Simulation summary

With TM, we obtain for CsKCd2P2 (space group P-3m1) a theoretical lowest direct band-gap energy E_dir of 0.505 eV.

Calculations on CuGa₃P₂Te₂ (space group P4̄m2, No. 115) with r²SCANh yield a theoretical lowest direct band-gap energy E_dir of 1.134 eV.

Calculations on boron nitride (BN) (space group P6̄m2, No. 187) with QSGW yield a theoretical lowest direct band-gap energy E_dir of 7.308 eV. In experiments on BN (hexagonal (h-BN), P63/mmc), the smallest direct gap is 6.45 eV (film, doped, 300 K, photocurrent excitation spectroscopy).

With DD-RSH-CAM, we obtain for ordered ZnSiP₀.₅As₁.₅ (space group C2, No. 5) (under biaxial strain of +1% in the (001) plane) a theoretical lowest direct band-gap energy E_dir of 1.837 eV.

Calculations on ScZnAsO (space group R-3m) (on the lattice of YZnAsO) with MGGAC yield a theoretical lowest direct band-gap energy E_dir of 0.890 eV.

With HSE06, we obtain for CaY2SnO6 (space group R3) a theoretical lowest direct band-gap energy E_dir of 5.479 eV.

Calculations on Ca₂F₆Mg (space group P3̄1m, No. 162) with N12-SX yield a theoretical lowest direct band-gap energy E_dir of 9.264 eV.

With evGW@r²SCAN, we obtain for AlBGa₂N₄ (space group P4̄2m, No. 111) a theoretical lowest direct band-gap energy E_dir of 4.828 eV.

Calculations on AlAuSe₂ (space group P4₂/m, No. 84) with LDA yield a theoretical lowest direct band-gap energy E_dir of 2.759 eV.

Calculations on BiInO₄ (space group P2/c, No. 13) (at the lattice parameters of YBiO₄) with HSE06 yield a theoretical lowest direct band-gap energy E_dir of 0.805 eV.

With HSE06, we obtain for B₃NP₂ (space group Imm2, No. 44) a theoretical lowest direct band-gap energy E_dir of 2.074 eV.

Calculations on CuS₂Sc (space group P4̄2₁m, No. 113) with RS-DDH yield a theoretical lowest direct band-gap energy E_dir of 1.653 eV. In experiments on CuS2Sc (P3m1), the smallest direct gap is 2.3 eV (optical absorption).

With HSE06, we obtain for CaCu₂GeTe₄ (space group I4̄2m, No. 121) a theoretical lowest direct band-gap energy E_dir of 1.604 eV.

Calculations on CaMgBiBr (space group R-3m) (on the lattice of CaMgBiI) with GW (G₀W₀@HSE06) yield a theoretical lowest direct band-gap energy E_dir of 2.308 eV.

With DD-RSH-CAM, we obtain for CsKLi2Te2 (space group P-3m1) a theoretical lowest direct band-gap energy E_dir of 3.867 eV.

Calculations on 2H-AuAlO2 (space group P63/mmc) with HSE06 yield a theoretical lowest direct band-gap energy E_dir of 2.626 eV.